DFT results

lithium hydroxide (LiOH), sheet
functional: LDA
ionization energy: 5.37 eV

ordered Zn0.5Cd0.5Al2O4 [F-43m], neutral missing oxygen atom (V_O) (next to 3 Al and 1 Cd), relative to the pure elements, supercell of 28 atoms
functional: LDA
remark: doubtful: it includes the strain energy of another functional's geometry
formation energy: 5.32 eV

WMoSi4, (100) film, about 9 Å thick ({110} on the underlying tetragonal axes), with V for the outermost Mo
functional: PBE
work function: 4.20 eV

Co2ZrSi2 [I4/mmm], (100) surface, 5.6 Å film
functional: PBE
density of states within about 0.2 eV of the Fermi level: 1.095 states/eV per atom

molybdenum phosphide (MoP) [P-6m2], (11-20) surface, slab thickness = 9.6 Å
functional: PBE
work function: 4.52 eV

calcium lead telluride (CaPbTe2) [R-3m], (11-20) surface, slab thickness = 4.5 Å
functional: RPBE
electron affinity: 2.78 eV

W4SeTe7 [Pm], neutral Se-on-Te antisite (site 2 of 7), 24-atom cell
functional: HSE06@PBE
computed widest gap near the Fermi level: 1.079 eV
computed gap between filled and empty levels: 1.079 eV

ordered MgGa1.5Al0.5O4 [Cm]
functional: PBE
computed widest gap near the Fermi level: 2.599 eV
computed gap between filled and empty levels: 2.599 eV

scandium vanadium silicide (ScVSi2) [Pmn21], (100) surface, slab thickness = 3.6 Å
functional: rSCAN
ionization energy: 4.31 eV

ordered Mg0.2Zn0.8O [I-4]
functional: PBEsol
lattice constant a: 7.207 Å
lattice constant c: 4.559 Å

aluminum nitride (AlN) [P-6m2], sheet, 2 layers thick
functional: HSE06@PBE
computed band gap: 3.68 eV
observed: bulk AlN (wurtzite, P63mc): band gap 6.2 eV (300 K, direct)

ordered Al0.75In0.25P [P-43m]
functional: LDA
remark: doubtful: it includes the strain energy of another functional's geometry
energy of mixing from AlP and InP in the F-43m structure: 7.409 meV/atom

ordered Hf0.5Ti0.5O2 (100) [Pmn21], slab thickness = 3.9 Å
functional: PBEsol
mean distance to the nearest neighbour: 1.834 Å
distance between the film's outermost nuclei: 2.438 Å
shortest distance between two atoms: 1.805 Å

ordered CdS0.5Se0.5 [P-4m2], neutral missing selenium atom (V_Se), calculated in a cell of 32 atoms
functional: PBE
mean outward shift of the defect site's first shell of neighbours: -0.151 Å
largest shift of a host atom: 0.726 Å

ordered Ge0.25Si0.75 [Pmn21], neutral missing germanium atom (V_Ge), 32-atom cell, Si-rich growth conditions
functional: PET-OMAD-S (machine-learned potential)
formation energy: 3.21 eV

magnesium zinc oxide (MgZn2O3) [P3m1], neutral missing oxygen atom (V_O) (site 5 of 6), calculated in a cell of 36 atoms
functional: PBEsol
mean outward shift of the defect site's first shell of neighbours: -0.217 Å
largest shift of a host atom: 0.319 Å

spinel nickel germanate, gallium-on-germanium substitution (Ga_Ge), sublattice concentration 1/4
functional: BLYP
computed widest gap near the Fermi level: 0.513 eV
computed gap between filled and empty levels: 0.000 eV

2H-barium cobaltite [P63/mmc]
functional: AM05
net magnetic moment: 0.20 μB/atom

ordered BeHf0.25Ti0.75Si [P2/m]
functional: PBE
density of states within about 0.4 eV of the Fermi level: 0.277 states/eV per atom

aluminum indium gallium arsenide (AlInGaAs3) [Cc]
functional: MACE-MPA-0 (machine-learned potential)
formation energy: -0.35 eV/atom

ThOS [P4/nmm], (100) surface, 3.9 Å film
functional: PBEsol
computed band gap: 3.25 eV
observed: ThOS (P4/nmm): optical gap 2.22 eV (at an unstated temperature, by optical absorption, on a single crystal)

Ru-Pt compound RuPt [P-6m2]
functional: r2SCAN+rVV10
density of states within about 0.2 eV of the Fermi level: 1.343 states/eV per atom
mean Fermi velocity: 3.648 10⁵ m/s

Ga3Te2Se, neutral Ga-on-Te antisite (site 1 of 4) in a sheet, 36-atom cell, from the pure elements
functional: r2SCAN
remark: doubtful: it includes the strain energy of another functional's geometry
formation energy: 2.41 eV

cobalt arsenide (CoAs) [Pnma], (010) surface, slab thickness = 3.5 Å
functional: PBE
computed band gap: 0.00 eV
observed: bulk CoAs (Pnma): band gap 0 eV (metallic, no gap)

barium strontium titanium oxide (Ba2SrTi3O9) [Amm2], nitrogen-on-oxygen substitution (N_O) (site 3 of 5), 11.1% N substitution
functional: PBE
net spin moment of the cell: 1 μB
largest spin moment on one atom: 0.854 μB

indium aluminum gallium nitride (In3Al2GaN6) [P31m]
functional: PET-OMat-S (machine-learned potential)
longitudinal speed of sound in a polycrystal: 6.610 km/s
transverse speed of sound in a polycrystal: 3.711 km/s
elastic Debye temperature: 516.8 K

ordered Hf0.5Ti0.5Ge [P21/m]
functional: PET-OMAD-S (machine-learned potential)
volume: 16.8 Å³/atom

Ta-Mo compound TaMo5 [Cmmm], (010) surface, slab thickness = 20.2 Å
functional: EAM (force field)
surface energy: 2.08 J/m2

bismuth phosphide (BiP6) [P-1]
functional: PBEsol
volume: 18.4 Å³/atom

Fe-Co compound Fe3Co [Cmmm], (010) surface, slab thickness = 7.9 Å
functional: PBEsol
net magnetic moment: 2.40 μB/atom

HfSiC2 [P3m1]
functional: PBEsol
lattice constant a: 3.305 Å
lattice constant c: 10.95 Å
density: 7.391 g/cm³
mean distance to the nearest neighbour: 1.972 Å
shortest distance between two atoms: 1.849 Å

cobalt nickel germanide (CoNiGe4) [R-3m], neutral missing cobalt atom (V_Co), relative to the pure elements, supercell of 24 atoms
functional: PET-OMat-S (machine-learned potential)
formation energy: 1.39 eV